Calculated properties

When TaMnCoAl [F-43m] is calculated with WC, the volume is 12.8 Å³ per atom.

When BaLaTe2 [R-3m] (+2% biaxial strain in the (0001) plane) is calculated with LDA, the volume is 36.1 Å³ per atom.

We ran r2SCAN-L on Be<sub>2</sub>SnSiAs<sub>4</sub> [I-4] and found that its volume is 20.6 Å³ per atom.

When Y<sub>2</sub>InSc<sub>3</sub>O<sub>6</sub> [C2/m] is calculated with PBEsol, the volume is 16.0 Å³ per atom.

When Na<sub>2</sub>ThSb<sub>2</sub> [P-3m1] is calculated with PET-OMat-S (machine-learned potential), the volume is 32.1 Å³ per atom.

We ran r2SCAN on AgHg<sub>2</sub>InSeS<sub>3</sub> [Cm] and found that its volume is 26.1 Å³ per atom.

We ran LDA on HfSi<sub>2</sub>GeS<sub>8</sub> [Cmm2] and found that its volume is 18.5 Å³ per atom.

When elemental potassium [Im-3m] is calculated with PBEsol, the volume is 70.8 Å³ per atom. In the lab, it shows a volume of 71.77 Å³/atom (66 K, diffraction).

When RbCl2F [P4/mmm] (+0.5% uniaxial strain along [100]) is calculated with HSE06, the volume is 28.0 Å³ per atom.

When Au3Cu [Pm-3m] (+2% biaxial strain in the (110) plane) is calculated with HSE06, the volume is 16.6 Å³ per atom. When unstrained Au3Cu (Pm-3m) is measured, the volume is 15.76 Å³/atom (diffraction).

When MgCdPd<sub>3</sub>Si [R3m] is calculated with PET-MAD-S 1.6 (machine-learned potential), the volume is 16.3 Å³ per atom.

When BAl<sub>6</sub>Sb<sub>3</sub>As<sub>4</sub> [C2/m] is calculated with r2SCAN, the volume is 19.7 Å³ per atom.